Simulation summary

| formula | symmetry | case | method | remark | result | measured |
|---|---|---|---|---|---|---|
| Au2Ca | #139 | spin-restricted | r2SCAN | - | atomic volume 21.4 Å³ per atom | Au2Ca (Imma): volume = 21.88 Å³/atom (diffraction) |
| Na2HgCl4 | Imma | - | r2SCAN | - | ΔEf -1.52 eV atom⁻¹ | - |
| Ti4CBi2 | Pmma | - | r²SCAN+rVV10 | - | ΔEf -0.31 eV atom⁻¹ | - |
| NH3S2O6 | P1 | no spin | r²SCAN+D4 | - | atomic volume 11.1 Å³ per atom | - |
| PtPdMn2La4O12 | #2 | - | r²SCAN+U | - | calculated bandgap energy 0.74 eV | - |
| Sc2Sr3O5Cl2 | #139 | - | r²SCAN0 | - | ΔEf -3.41 eV atom⁻¹ | - |
| α-SnCsBr3 | - | - | G0W0 from r²SCAN, before the exciton | - | calculated G₀W₀ quasiparticle gap (excitonic effects neglected) 1.19 eV | - |
| AgBiS2 | R-3m | - | r²SCAN+rVV10 | - | ΔEf -0.33 eV atom⁻¹ | AgBiS2 (phase not stated): formation enthalpy = -118.6 kJ/mol, or -0.3073 eV/atom (298 K, EMF) |
| Sc15Pb8Rb23O30 | #2 | - | r²SCAN+rVV10 | - | density 4.52 g/cm^3; E_hull (compound itself excluded from the hull) 68 meV atom⁻¹; E_coh 4.92 eV atom⁻¹; density of states at the Fermi level 0.05 per eV per atom | - |
| Rb2PtH4 | I4/mmm | - | r2SCAN | - | ΔEf -0.48 eV atom⁻¹ | - |
| G-phase Co16Zr6Si7 | - | - | r2SCAN | - | largest atomic magnetic moment 1.22 μB; Js 0.00 T; magnitude of the spin polarisation of the Fermi-level density of states 0.0 %; lowest energy among non-FM spin configurations, referenced to FM -30 meV per magnetic atom | - |
| Co2Cs2O5 | #166 | j: 1.25, double counting: fixed, kelvin: 600 | PBEsol+DMFT at 600 K with J = 1.25 eV and a fixed double counting, paramagnetic | - | largest PM-state long-lived site magnetic moment along one axis calculated with DMFT 2.4 μB; maximum instantaneous local moment along a single axis (DMFT) 2.68 μB | - |
| CuAs2O4 | P42/mbc | - | r²SCAN+rVV10 | the magnetic order is undecided | largest atomic magnetic moment 0.70 μB; Js 0.12 T | saturation moment per atom = 0.15 μB (tetragonal trippkeite (schafarzikite type), 1.85 K, SQUID magnetization) |
| Hg2TiI6 | P-1 | - | HSE06 | - | calculated bandgap energy 1.41 eV | - |
| FeMnF6 | #13 | - | r²SCAN+U | - | density 3.71 g/cm^3; E_hull (compound itself excluded from the hull) 23 meV atom⁻¹ | - |
| GaCsBr3 | #166 | - | rev-vdW-DF2 | - | density 3.83 g/cm^3 | - |
| Li4GeO4 | #63 | - | HSE06 | - | calculated Eg (direct) 6.21 eV; density 3.19 g/cm^3; E_hull (compound itself excluded from the hull) -30 meV atom⁻¹ | - |
| Mn2CaSrP4 | #38 | - | r2SCAN | - | calculated bandgap energy 0.08 eV | - |
| LuRhAl | Pnma | - | r2SCAN | - | ΔEf -0.98 eV atom⁻¹ | - |
| Zn2IrSc | #225 | - | r2SCAN | - | density 10.19 g/cm^3; E_coh 4.05 eV atom⁻¹; density of states at the Fermi level 0.58 per eV per atom | - |
| Mn3Pb2Ge2O12 | #148 | - | r²SCAN+rVV10 | the magnetic order is undecided | magnetic moment 0.00 Bohr magnetons per atom | - |
| TeO2 | #62 | - | r2SCAN | - | density 6.33 g/cm^3; E_hull (compound itself excluded from the hull) 126 meV atom⁻¹; E_coh 3.58 eV atom⁻¹ | TeO2 (P41212): cohesive energy = 3.57 eV per atom (heats of formation); TeO2 (phase not stated): density = 5.91 g/cm³ (one of two forms listed, form not named) |
| CrFeO4 | #63 | - | r2SCAN | - | largest atomic magnetic moment 3.69 μB; Js 0.66 T | - |
| LaNa3S3 | #221 | - | G0W0 from r²SCAN | - | minimum direct gap from r²SCAN-based G₀W₀ 3.29 eV; smallest vertical gap minus band gap by single-shot GW on r2SCAN orbitals 0.00 eV | - |